Computed values

tetragonal CeSnO$_4$ (P4/mmm), 1 + 1 superlattice by PBEsol => volume 12 Å³/atom
orthorhombic Hf$_2$Zr$_2$FeCoNi$_2$ (Amm2), 1 + 1 superlattice by r²SCAN => volume 16 Å³/atom
hexagonal SrMgPH (P-6m2) by HSE06 (remark: doubtful: the cell's symmetry or starting geometry may have kept it from a lower structure) => volume 18 Å³/atom
hexagonal MnCrB$_4$ (P6/mmm), 2 + 2 superlattice by SevenNet-0 (machine-learned potential) => volume 8 Å³/atom
hexagonal Sr$_2$AgPdAu$_8$ (P-6m2), 2 + 2 superlattice by PBEsol => volume 20 Å³/atom
tetragonal BaPdRuGe$_2$ (I-4m2) by r²SCAN => volume 22 Å³/atom
tetragonal CuScS$_2$ (I-42d) by MACE-MPA-0 (machine-learned potential) => volume 21 Å³/atom [observed: CuScS2 (P3m1): volume 18.40 Å³/atom (diffraction)]
monoclinic NiPtAu$_2$Ag$_4$ (Pc), 2 + 2 superlattice by MACE-MPA-0 (machine-learned potential) => volume 17 Å³/atom